DFT results

## Mo$_2$ZrO$_8$ [P$\bar{3}$m1, no. 164], ε_[1$\bar{1}$00] = +1%, uniaxial
DD-RSH-CAM results
computed bandgap: 6.18 eV

## kesterite SnZnCu$_2$Se$_4$ [I$\bar{4}$, no. 82], +0.75% biaxial strain parallel to (110)
r2SCAN results
remark: doubtful: the gap is so narrow that the bands may be crossed or inverted
computed bandgap: 0.07 eV
measured: unstrained SnZnCu2Se4 (tetragonal (kesterite or stannite), I-4): band gap 0.93 eV (300 K, spectroscopic ellipsometry)

## ordered InAs$_{0.5}$SbP$_{2.5}$ [I$\bar{4}$m2, no. 119], keeping the In$_2$AsAl$_2$P$_5$ lattice
PBEsol results
computed bandgap: 0.00 eV

## Tl$_2$HCl [P4/mmm, no. 123]
OFR2 results
computed bandgap: 0.53 eV

## Cu$_2$SrSiS$_4$ [I$\bar{4}$2m, no. 121]
GW (G0W0@HSE06) results
computed bandgap: 2.73 eV
measured: Cu2SrSiS4 (trigonal): band gap 3.4 eV

## Y$_3$SiN [Pm$\bar{3}$m, no. 221], keeping the Y$_3$GeN lattice
HSE06 results
computed bandgap: 0.00 eV

## Zn2PN3 [Cmc21], +2.4% uniaxial strain along [100]
LDA results
computed bandgap: 2.66 eV
measured: unstrained Zn2PN3 (Cmc21): band gap 4.2 eV (powder, N K-edge X-ray emission and absorption spectroscopy)

## ZnCdMgS$_3$ [P6$_3$mc, no. 186]
BLYP results
computed bandgap: 1.66 eV

## V$_2$Ni$_4$Ge$_5$ [Ibam, no. 72], ε_[100] = +2%, uniaxial
HSE12 results
computed bandgap: 0.00 eV

## ZrNbPd12Sb2 [I4/mmm]
HSE06 results
computed bandgap: 0.00 eV

## NiCoSi$_2$ [Pmn2$_1$, no. 31], +1.8% shear, axes [010] and [001]
BEEF-vdW results
computed bandgap: 0.00 eV

## TaCsAs$_2$O$_8$ [C2/m, no. 12], -1% biaxial strain parallel to (010)
LDA results
computed bandgap: 3.10 eV